formula, symmetry, case, functional, remark, theoretical band gap [eV], experimental value
LaBiO2I2, P4mm, -, evGW0@r2SCAN, -, 2.97, -
Cu2InAlS4, I-42m, -, vdW-DF3-opt1, -, 0.48, -
Ni2Si, P-62m, "(10-10) surface, 5.5 Å film", r2SCAN+rVV10, -, 0.00, "bulk Ni2Si (Pnma): band gap 0 eV (metallic, no gap)"
Y2CS(11-20), P63/mmc, 9.2 Å film, LDA, doubtful: the gap is so narrow that the bands may be crossed or inverted, 0.07, -
Ni6In2C, Fm-3m, "(111) surface, 17.3 Å film", HISS, -, 0.00, -
SrSc4Zn5, -, "(110) film, about 7 Å thick (on the ordered crystal's own axes)", PBEsol, -, 0.00, -
VSe5, Cmcm, -, HSE06+D3(BJ), -, 0.00, -
MnCo5Ga6, Immm, -, r2SCAN+rVV10, -, 0.00, -
La2InGe2, P4/mbm, -, HSE06, -, 0.00, -
Mn4FeNi5(1 1 0), P4/mmm, 7.7 Å film, HSE06, -, 0.00, -
AuGa(1 1 0), Pnma, 7.8 Å film, PBEsol, -, 0.00, "bulk AuGa (Pnma): band gap 0 eV (a metal, no gap)"
Ti3N(10-10), R-3c, 5.9 Å film, r2SCAN, -, 0.00, -
W5Ag2(1 1 0), C2/m, 4.4 Å film, PBEsol, -, 0.00, -
Y2Ni6B(1 1 1), Fm-3m, 17.8 Å film, PBEsol, -, 0.00, -
Ta5W4Zn, -, "(101) film, about 13 Å thick ({510} on the underlying cubic axes), with Hf for the outermost Ta", vdW-DF3-opt2, -, 0.00, -
CaCdI4, C2/m, "sheet, 1 layer", GW (G0W0 from r2SCAN), -, 5.00, -
Cs2HgF6, Fm-3m, "(110) surface, 6.4 Å film", HSE06, doubtful, 0.66, -
TiNb2As, I-4, -, optB88-vdW, -, 0.00, -
MgAgInTe3, P1, -, HSE06, -, 1.22, -
Ni2Cu(0 0 1), I41/amd, 15.7 Å film, HSE06, -, 0.00, -
CsKSiH6(1 1 0), F-43m, 11.4 Å film, PBEsol+D3(BJ), -, 2.16, -
Rh2Si, Pnma, "(010) surface, 7.8 Å film", HSE06, -, 0.00, -
CaTi2WO8(0 1 0), C2/m, 9.6 Å film, LDA, -, 1.74, -
CrRu5, Cm, -, HSE06, -, 0.00, -